crystal & space group & system & method & calculated lowest direct band-gap energy E$_{dir}$ [eV] & measured \\
\hline
LaScO3 & P63/mmc & +3% uniaxial strain along [0001], other dimensions held & r²SCAN+rVV10 & 3.696 & unstrained LaScO3 (Pnma): band gap = 6.0 eV (onset of optical conductivity) \\
AlCu$_{2}$GaO$_{4}$ & No. 58 & -4.5% biaxial strain in the (001) plane, other dimensions held & HSEsol & 3.703 & - \\
B3 beryllium sulphide & - & - & GW (G0W0@LDA) & 7.135 & - \\
Ge$_{2}$SeTe & - & 2D sheet, +1% uniaxial strain in its plane, at right angles to a shortest lattice vector & rev-vdW-DF2 & 0.719 & - \\
perite (BiClO$_{2}$Pb) & - & -2% biaxial strain in the (100) plane & TPSS & 1.992 & BiClO2Pb (Cmcm): optical gap = 2.45 eV (at an unstated temperature, by diffuse reflectance, on a powder) \\
GaIn$_{3}$P$_{4}$ & No. 38 & +1.12% shear strain between [100] and [010] & HSE06@PBE & 1.323 & In0.75Ga0.25P (P63mc): band gap = 1.6 eV (nanostructure, 10 K, photoluminescence assigned to band-to-band emission) \\
BiScSnTe$_{4}$ & No. 160 & - & GGA-PBEsol & 0.634 & - \\
CaF$_{4}$Ge & No. 129 & - & HSE06@PBE & 5.426 & - \\